Computed values

GGA-PBE run on orthorhombic Ag2 Co1 Cu1 (Pmm2), at a pressure of 6 GPa finished: magnetic moment = 0.39 μB/atom
CHGNet 0.3.0 (machine-learned potential) run on hexagonal SrMnO3 (P63/mmc), (0001)-plane biaxial strain: -1.5% (remark: not the ground state) finished: E_strain = 3.462 meV per atom, average in-plane stress (tensile positive) = -3.135 GPa
PET-OMat-S+D3(BJ) (machine-learned potential) run on tetragonal Cd1 Hg4 Te5 (I-4m2) finished: Voigt–Reuss–Hill shear modulus = 13.91 GPa, VRH Young's modulus = 37.47 GPa, C11 = 64.12 GPa, C12 = 22.65 GPa, C13 = 35.61 GPa, C33 = 50.45 GPa [experiment: Hg0.8Cd0.2Te (alloy, F-43m): Young's modulus 48.1 GPa (single crystal, (111) face, Bridgman-grown)]
GGA-PBEsol run on YSc2InN4 (P2/m), +1% uniaxial strain along [001] finished: V/N = 12.5 Å3/atom
MACE-MPA-0 (machine-learned potential) run on hexagonal N3 Nb1 Ta2 (P-6m2), uniaxial strain ε = -1.6% along [1-100] finished: E_strain = 4.616 meV per atom, uniaxial stress (tension positive) = -8.398 GPa
r²SCAN run on rhombohedral Ga1 O3 Y1 (R32) finished: C33 = 227.1 GPa, C44 = 63.14 GPa, Voigt-Reuss-Hill Poisson ratio ν_VRH = 0.332, polycrystalline longitudinal sound velocity = 6.885 km s⁻¹, shear sound speed (polycrystalline) = 3.456 km s⁻¹, elastic Debye temperature θD = 503.6 K
GGA-PBEsol run on Au3Ag2Sn (C2/m), +1.2% biaxial strain in the (001) plane finished: longest Au bond length in the first coordination shell = 3.090 Å, ε⊥ (normal to the (001) plane) = -1.048 %
MACE-MPA-0 (machine-learned potential) run on cotunnite-type BaI2, (001)-plane biaxial strain: +4.5% finished: V/N = 46.7 Å3/atom [experiment: unstrained BaI2 (Pnma): volume 42.18 Å³/atom (diffraction)]
GGA-PBE run on cubic Cd1 Ce1 Ni4 (F-43m), +1.5% [001] uniaxial strain, lateral dimensions fixed finished: E_strain = 1.704 meV per atom, uniaxial stress (tension positive) = 2.602 GPa
r²SCAN run on LiCuB2C2 (P-3m1) finished: V/N = 7.8 Å3/atom
GGA-PBE run on triclinic Al1 Ga3 P6 Sb2 (P1) finished: V/N = 22.2 Å3/atom
GGA-PBE run on monoclinic Ge2 Hf1 O8 Zr1 (Cm) (remark: doubtful) finished: directionally averaged hole effective mass (harmonic mean) = 4.648 m0